DFT results

## monoclinic ScGaAl₂N₄ [Pm], Pm atomic arrangement with 46% mixed pairs
HSE06 results
calculated electronic band gap: 4.5 eV

## trigonal Mg₂CdZnS₄ [P3m1], P3m1 atomic arrangement with 40% mixed pairs
HSE06 results
calculated electronic band gap: 3.1 eV

## trigonal BaZn₂As₂ [P-3m1], +2% isotropic strain within the (0001) plane
HSE06 results
calculated electronic band gap: 0.4 eV
experiment: unstrained BaZn2As2 (tetragonal ThCr2Si2-type (beta), I4/mmm): band gap 0.23 eV (ceramic, four-probe dc conductivity)

## Ag3InGa2Se6 [C2/m]
PBEsol results
calculated electronic band gap: 0.0 eV

## Mg2HgZnS4 [Cm], +3% biaxial strain in the (010) plane, other dimensions held
DD-RSH-CAM results
calculated electronic band gap: 2.6 eV

## orthorhombic Co₃Ga₂B₂ [Cmmm]
HISS results
calculated electronic band gap: 0.0 eV

## HfBi2Sb [Cmc21]
AM05 results
calculated electronic band gap: 0.0 eV

## δ-U₂Ti
HSE06 results
calculated electronic band gap: 0.0 eV

## orthorhombic ZrNiSi₃ [Cmmm], 6 GPa
HISS+SOC results
calculated electronic band gap: 0.0 eV

## rhombohedral TiVO₃ [R3c]
GW (G0W0@r²SCAN) results
calculated electronic band gap: 0.7 eV

## Sr4Ga2C [I41/amd]
r2SCAN results
calculated electronic band gap: 0.0 eV

## tetragonal TiW₂Al₅ [P4/mmm], ε_[110] = +1%, uniaxial
HSE12s results
calculated electronic band gap: 0.0 eV